According to SCAN, Zr2Ti5C3N4 [R3m] (+2.4% equibiaxial strain in (0001)) has a near-Fermi-level density of states (DOS, window half-width ≈ 0.4 eV) of 0.319 states/eV per atom. At the HSE06+D3 level, hexagonal HgO (+1.5% equibiaxial strain in (10-10)) shows a computed bandgap of 2.73 eV. Measurements on unstrained HgO (Pnma) find a band gap of 2.19 eV (powder, photoconductivity). At the r2SCAN+D3(BJ) level, Mo2ZrVSe8 [Pmm2] shows a mean atomic volume of 21.4 Å3/atom. At the r2SCAN level, NbAg [P4/mmm] shows a near-Fermi-level density of states (DOS, window half-width ≈ 0.2 eV) of 0.894 states/eV per atom and an average electron speed at the Fermi level of 5.515 10⁵ m/s.